formula, symmetry, system, experiment, method, remark, calculated bandgap [eV]
CdZn3S4, I-42m, -, "Cd0.25Zn0.75S (alloy, P63mc): band gap = 3.2 eV (film, optical absorption)", DD-RSH-CAM, -, 3.51
Sn2Zn3Se2Te3, "Imm2, No. 44", -, -, r²SCAN, -, 0.00
TiW3S6Se2, "R-3m, No. 166", -, -, WC, -, 0.00
Ga4SnSb2Te, "Fmm2, No. 42", I-42m order, -, mBEEF, doubtful: the gap is so narrow that the bands may be crossed or inverted, 0.11
Au2CuAs, "P4/mmm, No. 123", -, -, r²SCAN, -, 0.00
RuNi3Pt2, "P3m1, No. 156", -, -, GAM, -, 0.00
C2H8N2, P21/c, -, -, rVV10, -, 4.02
Cd3STe2, Imm2, -2% biaxial strain in the (001) plane, -, HSE06, -, 1.09
C13H10N4Te5, C2, +1.5% biaxial strain in the (010) plane, -, HSE06+D3, -, 1.97
Mo2IrO6, "P-3m1, No. 164", -, -, PBEsol+U, not the ground state, 0.00
MnPt9Au2, "P4/mmm, No. 123", -, -, BEEF-vdW, -, 0.00
TiTaRe3, "Fmm2, No. 42", -1.2% biaxial strain in the (001) plane, -, mBEEF, -, 0.00
PbSn2S3, "P-3m1, No. 164", on the lattice of PbSn2Se3, -, evGW@r2SCAN, -, 0.36
U3O8, "Cmmm, No. 65", -, "U3O8 (Amm2): band gap = 1.89 eV (film, UV-vis spectroscopy)", HSE06, doubtful, 2.60
SnGe, "C2/m, No. 12", -2.4% biaxial strain in the (010) plane, -, revTPSS, -, 0.00
ZnMn2SnO6, R3, spins ferromagnetic, -, r2SCAN+rVV10, -, 0.35
Nb2WMo, "Fm-3m, No. 225", -, -, HSE06, -, 0.00
ScAlSi2, "P-3m1, No. 164", -, -, LDA, -, 0.00
BaSrGeAs2, "P21, No. 4", -, -, HSE06, -, 1.00
Ni5In3, Cmmm, -0.8% biaxial strain in the (010) plane, -, HSEsol, -, 0.00
Na2ZnGeTe4, "I-4, No. 82", -, -, B3LYP, -, 2.26
CdGd3O, "R-3m, No. 166", -3% uniaxial strain along [0001], -, r²SCAN, -, 0.00
TiAu2, "I4/mmm, No. 139", -0.75% biaxial strain in the (110) plane, -, AM05, -, 0.00
Ge2SnO4, "C2/m, No. 12", -, -, PBEsol, -, 1.25